First-principles data

HSE06 run on CuAu-type In0.5Ga0.5As finished: calculated Eg^dir = 0.712 eV [measured: In0.5Ga0.5As (alloy, F-43m): band gap 0.75 eV]
GW (G0W0@PBE) run on wurtzite SiGe [P63mc] finished: calculated Eg^dir = 1.051 eV
r²SCAN run on rock-salt NaBr [Fm-3m] finished: calculated Eg^dir = 5.017 eV [measured: band gap 7.1 eV]
GW (G0W0@PBE) run on pyrite-type TiO2 [Pa-3] finished: calculated Eg^dir = 2.931 eV [measured: TiO2 (anatase, I41/amd): smallest direct gap 3.98 eV (experiment quoted from earlier work)]
HSE06@PBE run on AlTaO4 [P2/c], at 5 GPa finished: calculated Eg^dir = 5.726 eV
PBE0@PBE run on anatase HfO2 [I41/amd], -3% biaxial strain in the (001) plane finished: calculated Eg^dir = 7.618 eV [measured: unstrained HfO2 (monoclinic, P21/c): smallest direct gap 5.61 eV (powder, 300 K, diffuse reflectance)]
r²SCAN run on wurtzite-stannite MgCu2SiSe4, -4.5% strain along [100], no Poisson relaxation finished: calculated Eg^dir = 1.516 eV
rSCAN run on SrIn2Se4 [Cccm] finished: calculated Eg^dir = 2.275 eV
LAK run on BaSrW2O8 [I-4], biaxial ε∥ = +0.75%, (001) plane finished: calculated Eg^dir = 4.961 eV
PBEsol run on Sr2InTaO6 [I4/m] finished: calculated Eg^dir = 4.172 eV [measured: Sr2InTaO6 (P21/c): band gap 3.84 eV (powder, diffuse reflectance)]
PBE run on ordered Ge1.5Si1.5N4 [R3], biaxial ε∥ = +1%, (0001) plane finished: calculated Eg^dir = 2.679 eV
r²SCAN run on Al2TaVO8 [P2], cell parameters taken from Al2TaNbO8 finished: calculated Eg^dir = 2.153 eV
PBE run on BaMgFeH6 [F-43m] finished: calculated Eg^dir = 1.429 eV
PBEsol run on CsPbBr3 [Amm2] finished: calculated Eg^dir = 1.644 eV
TPSS run on RbBa2PCl2 [P-6m2], cell parameters taken from CsBa2PCl2 finished: calculated Eg^dir = 1.500 eV
r2SCAN+rVV10 run on Al3As2Sb [Imm2], +2.4% strain along [100], no Poisson relaxation finished: calculated Eg^dir = 1.417 eV